Calculated properties

TiMoTaC$_{3}$ (titanium molybdenum tantalum carbide) in C2 / DFT (PBEsol) / V/N: 10 Å^3/atom
LaNiNb2O7Cl in P4/mmm / PET-OMat-S (machine-learned potential) / V/N: 15 Å^3/atom
RuTeCl in P-1 / rev-vdW-DF2 / V/N: 22 Å^3/atom
Cd$_{4}$Te$_{2}$SSe in Cm / Stillinger-Weber (force field) / V/N: 30 Å^3/atom
beta-ZrSi in Cmcm, +0.75% strain applied along the [100] axis / DFT-LDA / V/N: 17 Å^3/atom; vs experiment: unstrained ZrSi (Cmcm): volume = 17.49 Å³/atom (diffraction)
Ti$_{3}$C$_{2}$O in C2/m / DFT (PBEsol) / V/N: 10 Å^3/atom
HgCd$_{4}$Se$_{2}$Te$_{3}$ in R3m / MACE-MPA-0 (machine-learned potential) / V/N: 34 Å^3/atom
BaTi$_{2}$AlO$_{6}$ (barium titanium aluminum oxide) in Cm / DFT (PBEsol) / V/N: 11 Å^3/atom
C$_{3}$H$_{20}$N$_{4}$S$_{10}$ in Fmm2 / rVV10 / V/N: 14 Å^3/atom
Co$_{3}$GaAl$_{2}$In intermetallic in C2/m, (001)-plane biaxial strain: -3% / PET-OMat-S (machine-learned potential) / V/N: 14 Å^3/atom
MnGeSe$_{4}$ in P2/m, ferromagnetic (010) sheets with alternating magnetization / rev-vdW-DF2 / V/N: 22 Å^3/atom
SnMoSSe3 in Pm / rVV10 / V/N: 24 Å^3/atom